DFT results

Formula  Symmetry  System  measured  Theory  Remark  net spin moment [μB per atom]
monoclinic MnFe$_2$CoNi$_8$  C2/m  +2% strain along the [100] axis, no transverse cell relaxation  -  RPBE  -  1.3
tetragonal YCr$_4$Si$_2$  P4$_2$/mnm  -  -  PBE  -  0.0
CuSnO3  R32  -  -  HSEsol  -  0.2
isoferroplatinum (FePt$_3$)  -  -  Fe0.25Pt0.75 (alloy, Fm-3m): saturation moment per atom = 0.94 μB (4.2 K, magnetization)  PBEsol  not the ground state  1.1
rhombohedral K$_2$VSi$_3$O$_9$  R3  -  -  r2SCAN  -  0.1
TbLaTe$_6$  -  nanosheet, biaxial strain ε$_∥$ = -0.8%  -  PBEsol  -  0.8
hexagonal PdCo$_5$  P$\bar{6}$m2  -  -  LAK  -  1.6
Mn3AlC  Pm-3m  -  saturation moment per atom = 0.756 μB  LDA  -  0.7
YFeGeO5  P1  -  -  PBE+U  -  0.2
MnBr2  -  sheet  -  revPBE  not the ground state  1.7
Ni  Fm-3m  -  saturation moment per atom = 0.6 μB (bulk)  PBE  -  0.6
hexagonal Y$_2$MoN$_2$O$_2$  P$\bar{6}$m2  2.5 GPa  -  PW91  -  0.1
rutile-type vanadium(II) fluoride  -  -0.5% equibiaxial strain in (001)  -  PBE+U  -  1.0
trigonal Na$_2$LiFeF$_6$  P$\bar{3}$m1  -  -  PBE  -  0.5
WVS4  P-6m2  under 1 GPa  -  optB88-vdW  -  0.1
monoclinic LuFeO$_3$  Cc  -  LuFeO3 (orthoferrite, Pnma): saturation moment per atom = 0.0108 μB (in a saturating field, weak ferromagnetic moment of canted antiferromagnet)  PBE+U  -  0.0
Zr$_6$Ni$_{16}$Si$_7$ G-phase  -  -  -  PBE  -  0.0
MgFeF4  Cmmm  -  -  PBE  -  0.7
monoclinic CrI$_2$ (chromium(II) iodide)  P2$_1$  under uniaxial strain of -3% in the [100] direction  -  PBE+D3(BJ)  -  0.0
Ni3Pt  Pm-3m  on the lattice of Ni3Fe  unstrained Ni3Pt (Cu3Au type, Pm-3m): saturation moment per atom = 0.415 μB (0 K, ordered state)  PW91  -  0.5
tetragonal CdFeO$_2$  P4/mmm  -  -  r²SCAN+rVV10  -  1.0
L10 NiFe  P4/mmm  +3% equibiaxial strain in (110)  unstrained NiFe (alloy, Fm-3m): saturation moment per atom = 1.64 μB (magnetic induction)  r2SCAN  -  1.7
TiBiFe2O6  R3, no. 146  -  -  rSCAN  -  0.0
orthorhombic FeCoPtNi  Pmmm  -0.8% equibiaxial strain in (001)  unstrained Fe0.25Co0.25Ni0.25Pt0.25 (alloy, Fm-3m): saturation moment per atom = 1.464 μB (magnetization isotherm at 50 K)  PW91  -  1.4
rhombohedral BaFe$_2$TiO$_6$  R3  under uniaxial strain of +1% in the [0001] direction  -  SCAN  -  0.0
orthorhombic BVS$_4$  Cmmm  15 GPa  -  PBE  -  0.0
cubic V$_4$AlTe$_8$  F$\bar{4}$3m  -  -  optB88-vdW  -  0.4
tetragonal La$_2$Ag$_2$Mn$_3$O$_{10}$  I4/mmm  -  -  PBE+U  -  0.5
VWS2Se2  P3m1, no. 156  -  -  r²SCAN+rVV10  -  0.2
tetragonal CrAlHfN$_3$  I4mm  -  -  WC  -  0.4
tetragonal SrCaRu$_2$O$_6$  I$\bar{4}$2m  under uniaxial strain of +1.5% in the [100] direction  -  PBE  -  0.4
tetragonal Bi$_2$FeAlO$_6$  P4/mmm  1.5 GPa  -  PBEsol  doubtful  0.2